Calculated properties

Crystal & Symmetry & System & Functional & Remark & Result & observed \\
\hline
copper lead tungsten sulfide Cu6PbWS8 & #216 & on the lattice of Cu6PbWSe8 & HSE06 & - & theoretical band gap 0.70 eV & - \\
K2LaNb5O15 & P4/mbm & - & PBEsol & - & lowest optical phonon at the zone centre (negative if imaginary) -182.6 cm⁻¹; mean electronic relative permittivity 5.995; long-wavelength refractive index (mean over directions) 2.449; birefringence (extraordinary less ordinary index) 0.065 & - \\
silver cadmium aluminum selenide AgCd2AlSe4 & #8 & -1.5% uniaxial strain along [100] & PBEsol & - & volume 26.0 Å³/atom & - \\
Ba3SnHf2O9 & P4/mmm & at 1.5 GPa & r2SCAN & - & hole mass (harmonic mean over directions) 1.347 m_e & - \\
OsN3O3Br & #186 & - & rVV10 & - & volume 18.8 Å³/atom & - \\
intermetallic TiWPtCu & #6 & - & PBEsol & - & energy of formation -0.23 eV/atom & - \\
stibnite diantimony trisulfide & - & +1.5% shear strain between [001] and [010] & rev-vdW-DF2 & - & mean electron mass 0.44 m_e & - \\
intermetallic Y2Pt2In & #127 & - & r2SCAN & - & bulk modulus 106 GPa & - \\
barium copper cadmium oxide Ba2Cu2Cd2O5 & #12 & - & r2SCAN & - & volume 15.3 Å³/atom & - \\
Tl4MnSnF12 & R-3m & at 8 GPa & PBEsol & - & net moment 0.17 μB/atom & - \\
intermetallic PtNi7 & #187 & - & MACE-MPA-0 (machine-learned potential) & - & elastic constant C44 64.92 GPa; Poisson's ratio (Hill average) 0.326; longitudinal speed of sound in a polycrystal 5.393 km/s; transverse speed of sound in a polycrystal 2.738 km/s; elastic Debye temperature 403.5 K & - \\
K2MnSe2 & Ibam & - & PBEsol & not the ground state & volume 29.5 Å³/atom & volume 30.44 Å³/atom (diffraction) \\
BaTiAs2O8 & #147 & +4.5% biaxial strain in the (0001) plane & PBEsol & - & energy relative to the unstrained cell 9.984 meV/atom; mean in-plane stress, positive in tension 2.515 GPa & - \\
Y3GaO6 & Cmc21 & at 2.5 GPa & r2SCAN & - & mean electron mass 0.49 m_e & - \\
titanium vanadium chromium nitride TiVCr2N4 & #25 & at 1.5 GPa & PBEsol & doubtful & net moment 0.41 μB/atom & - \\
FrMnSb & P4/nmm & - & PBEsol & - & theoretical band gap 0.56 eV & - \\
MnBAsO & #26 & - & HSE12 & - & theoretical band gap 0.00 eV & - \\
RhSbS & #31 & +1.5% uniaxial strain along [100], other dimensions held & r2SCAN & - & mean distance to the nearest neighbour 2.466 Å; shortest distance from Sb to its first shell of neighbours 2.528 Å; longest distance from Sb to its first shell of neighbours 2.579 Å & - \\
Zn2HfSe4 & I-42m & - & SevenNet-0 (machine-learned potential) & - & elastic constant C44 16.38 GPa; Poisson's ratio (Hill average) 0.303; longitudinal speed of sound in a polycrystal 2.876 km/s; transverse speed of sound in a polycrystal 1.529 km/s; elastic Debye temperature 169.3 K & - \\
intermetallic NbAu2Co & #123 & - & HSE06 & doubtful: the cell isn't fully relaxed & density of states within about 0.2 eV of the Fermi level 0.601 states/eV per atom; spin polarisation near the Fermi level 15.61 %; largest spin moment on one atom 2.477 μB & - \\
tantalum niobium tungsten telluride TaNb2WTe8 & #44 & - & r²SCAN+rVV10 & - & density of states within about 0.4 eV of the Fermi level 0.617 states/eV per atom & - \\
Sb3Te3O & P63/m & - & MS2 & - & theoretical band gap 0.00 eV & - \\
beryllium arsenide BeAs2 & #15 & -1.6% biaxial strain in the (001) plane & r2SCAN & - & volume 18.6 Å³/atom & - \\
uranium dialuminide (UAl2) & #227 & +2% uniaxial strain along [001] & HSE06 & - & net moment 1.08 μB/atom & - \\